DFT results

- intermetallic Co2Pt2Ni3 (C2/m, no. 12): hybrid DFT (HSE06) (remark: doubtful: it relaxed to a cell whose proportions differ from the given one's by over 8%) computed bandgap energy 0.00 eV
- Cd5SSeTe3 (R3m, no. 160): SCAN computed bandgap energy 0.43 eV
- Lu2Bi4O9 (lutetium bismuth oxide) (C2, no. 5), fixed La2Bi4O9 cell: EV93 computed bandgap energy 1.92 eV
- MgSn3O4 (P4mm): r2SCAN0 computed bandgap energy 1.55 eV
- chalcopyrite ZnSnP2, (110)-plane biaxial strain: +3%: DFT-PBEsol computed bandgap energy 0.35 eV; vs experimental value: unstrained ZnSnP2 (I-42d): band gap = 1.67 eV (295 K, band-to-band photoluminescence)
- NdRh6Ge4 (P-6m2), at 8 GPa: LDA (VWN) computed bandgap energy 0.00 eV
- XeF2 (I4/mmm, no. 139), -0.75% [001] uniaxial strain: HSE06+D3 computed bandgap energy 4.78 eV
- intermetallic Rh6CuNiAl4 (I4/mmm, no. 139), under biaxial strain of +2.4% in the (001) plane, other dimensions fixed: PBEsol+DMFT computed bandgap energy 0.00 eV
- LiMg3Hf4Co6 (Pm): DFT-PBEsol computed bandgap energy 0.00 eV
- Pd2CuIn (P4/mmm): DFT-PBEsol computed bandgap energy 0.00 eV
- In4N2PSb (Amm2, no. 38): DFT-PBEsol computed bandgap energy 0.00 eV
- wurtzite-stannite Cu2CdGeS4, +1.6% [001] uniaxial strain: DFT (r2SCAN) computed bandgap energy 0.77 eV; vs experimental value: unstrained Cu2CdGeS4 (orthorhombic, Pmn21): band gap = 2.05 eV
- Pb10SSeTe8 (C2/m): DFT (r2SCAN) computed bandgap energy 0.61 eV
- intermetallic Au5Bi (P2/m, no. 10): BEEF-vdW computed bandgap energy 0.00 eV
- Ga2BN3 (Imm2, no. 44), at p = 2.5 GPa: evGW@r2SCAN computed bandgap energy 4.41 eV
- Lu2Mn2O3Se2 (I4/mmm, no. 139): hybrid DFT (HSE06) (remark: not the ground state; doubtful) computed bandgap energy 0.97 eV
- 6R-TaSe2 (R3m), +1% uniaxial strain along [11-20]: HSE06+D3(BJ) computed bandgap energy 0.00 eV; vs experimental value: unstrained TaSe2 (phase not stated): band gap = 0 eV (a metal, no gap)
- RbFeO6I (P312, no. 149): hybrid DFT (HSE06) computed bandgap energy 3.02 eV
- intermetallic Ni2Co3In3 (P-62m, no. 189), fixed Pd2Co3In3 cell: optPBE-vdW computed bandgap energy 0.00 eV
- intermetallic Ni7AuAl4 (Pm, no. 6): hybrid DFT (HSE06) computed bandgap energy 0.00 eV
- Ca2PbCl6 (calcium lead chloride) (P-31m, no. 162), P-31m-type order, 33% pairs of dissimilar atoms: r2SCAN+D3(BJ) computed bandgap energy 4.03 eV
- TaIrGe (tantalum iridium germanide) (P4/nmm, no. 129): hybrid DFT (HSE06) computed bandgap energy 0.00 eV; vs experimental value: TaIrGe (cubic half-Heusler (LiAlSi-type), F-43m): band gap = 1.64 eV (ceramic, 300 K, UV-vis diffuse reflectance)
- intermetallic Zr4In2AlGa (Cmmm, no. 65), under biaxial strain of +2% in the (001) plane, other dimensions fixed: optB88-vdW computed bandgap energy 0.00 eV
- LuScTl2Se4 (P2/m): PBE0 computed bandgap energy 1.82 eV